Formula  Space group  System  Theory  Volume [Å³ per atom]  measured
orthorhombic LiCuZnHfS4  #16  -1% strain applied along the [010] axis  r2SCAN  20.3  -
tetragonal Ti-Nb-Cu compound Ti2NbCu12  #87  -  HSE06  12.8  -
orthorhombic gallium(III) oxide  #62  -  rev-vdW-DF2  11.6  Ga2O3 (C2/m): volume = 10.44 Å³/atom (273 K, diffraction)
rhombohedral Sr2CaB6O12  #148  -  HSE06  11.9  -
tetragonal Ti-Co-Al compound TiCo4Al3  #123  biaxial ε_∥ = -2.4%, (110) plane  PET-OMat-S (machine-learned potential)  11.6  -
monoclinic C16H6S6  #15  under an applied pressure of 2 GPa  rVV10  11.5  C16H6S6 (C2/c) at ambient pressure: volume = 12.73 Å³/atom (160 K, diffraction)
hexagonal Hf-Ga compound Hf5Ga3  #193  -  SevenNet-0 (machine-learned potential)  19.8  volume = 19.48 Å³/atom (diffraction)
tetragonal CsAuBr3 perovskite  #139  biaxial ε_∥ = -0.8%, (001) plane  r2SCAN  34.4  -
monoclinic Ca-Ag-Ni-Au compound Ca2Ag2Ni7Au  #6  -  r2SCAN  14.5  -
tetragonal BaPbAg2Te2F2  #99  -  r2SCAN  23.9  -
tetragonal lanthanum vanadate  -  +1% strain applied along the [100] axis  SevenNet-l3i5 (machine-learned potential)  15.7  unstrained LaVO4 (P21/c): volume = 13.90 Å³/atom (293 K, diffraction)
C16H8N2  P-1  at 4 GPa  PET-OMat-S+D3(BJ) (machine-learned potential)  8.5  C16H8N2 (P-1) at ambient pressure: volume = 10.38 Å³/atom (103 K, diffraction)